Calculated properties

EAM (force field) predicts that tetragonal TiTaAl6 (space group P4/mmm) ((001) in-plane biaxial strain of +1%) (remark: doubtful: it relaxed to a cell whose proportions differ from the given one's by over 8%) has an atomic volume of 17 Å^3/atom.
MACE-MPA-0 (machine-learned potential) predicts that Sr2BiNbSe6 (space group P4/mmm) has an atomic volume of 31 Å^3/atom.
r²SCAN predicts that orthorhombic Nb3AlCN3 (space group Pmm2) has an atomic volume of 10 Å^3/atom.
GGA-PBEsol predicts that In3AuSn (space group Cm) (+1.2% biaxial strain in the (001) plane) has an atomic volume of 24 Å^3/atom.
PET-OMat-S (machine-learned potential) gives WS3 (space group P4/nmm) (at 4 GPa) an atomic volume of 26 Å^3/atom.
GGA-PBE predicts that rhombohedral HgB2TiO6 (space group R-3) ((0001) in-plane biaxial strain of +1.5%) has an atomic volume of 11 Å^3/atom.
DFT-LDA gives CeRu4P12 (space group Im-3) (at 4 GPa) an atomic volume of 15 Å^3/atom.
GGA-PBEsol predicts that orthorhombic CdPbSn (space group Fmmm) has an atomic volume of 26 Å^3/atom.
DFT-LDA gives m-zirconia (ε_[001] = -1%, uniaxial) an atomic volume of 11 Å^3/atom. In the lab, unstrained ZrO2 (P21/c) shows a volume of 11.74 Å³/atom (diffraction).
GFN1-xTB (tight binding) gives tetragonal ordered Si2.5Ge1.5C (space group I-4m2) ((001) in-plane biaxial strain of +2%) an atomic volume of 18 Å^3/atom.
GGA-PBE predicts that monoclinic NbWRu2O8 (space group P2/m) ((100) in-plane biaxial strain of -0.8%) has an atomic volume of 11 Å^3/atom.
r²SCAN+D3(BJ) predicts that orthorhombic NbMo3S8 (space group Pmm2) (ε_[001] = +3%, uniaxial) has an atomic volume of 18 Å^3/atom.
PET-OMAD-S (machine-learned potential) predicts that monoclinic V2NPO (space group P2/m) has an atomic volume of 14 Å^3/atom.
PET-MAD-S 1.6 (machine-learned potential) predicts that rhombohedral CdHfP2 (space group R3m) (at 1 GPa) has an atomic volume of 25 Å^3/atom.
optB86b-vdW predicts that rhombohedral LaFeO3 (space group R-3c) (spins alternating (0001) planes) has an atomic volume of 12 Å^3/atom. Experimentally, LaFeO3 (Pnma) has a volume of 12.14 Å³/atom (275 K, diffraction).
Tersoff (force field) predicts that trigonal Ge7Si5 (space group P3m1) ((10-10) in-plane biaxial strain of -3%) has an atomic volume of 21 Å^3/atom.